ordered Cs₀.₅Rb₀.₅Fe₂As₂ (Cmmm, No. 65) by DFT-PBEsol (remark: doubtful: it includes the strain energy of another functional's geometry) -> E_form -0.29 eV/atom
FeMnPdNi (Pmmm, No. 47), in the FePtPdNi lattice by DFT-PBE -> mean density of states in a window of roughly ±0.2 eV centred on EF 1.031 states/eV per atom, average vF 3.087 10⁵ m/s, spin polarisation in the vicinity of the Fermi level -60.34 %, largest local magnetic moment (spin contribution) 3.516 μ_B
PbSi₇ (R3m, No. 160) by DFT-r2SCAN -> mean density of states in a window of roughly ±0.2 eV centred on EF 0.110 states/eV per atom
ordered TiTa₀.₅Nb₀.₅Si₄ (Cm, No. 8), -0.5% uniaxial strain parallel to [001] by DFT-PBEsol -> volume 14.2 A^3/atom
Cd2Zn6S7Se (Cm) by PET-MAD-S 1.6 (machine-learned potential) -> frequency of the lowest Γ-point optical mode (negative values denote imaginary frequencies) 39.93 1/cm
ordered PtS₀.₂₅Se₀.₇₅Te (P3m1, No. 156), -1% uniaxial strain parallel to [0001] by DFT (LDA) -> computed energy band gap 0.00 eV
rutile SnO2 (P42/mnm), +3.6% biaxial strain in the (001) plane by PET-OMat-S+D3(BJ) (machine-learned potential) -> volume 13.0 A^3/atom; vs experimental value: unstrained SnO2 (P42/mnm): volume = 11.97 Å³/atom (diffraction)
CuGaO₂ (R3m, No. 160) by WC -> computed energy band gap 0.00 eV; vs experimental value: CuGaO2 (delafossite): optical gap = 3.6 eV (direct absorption edge)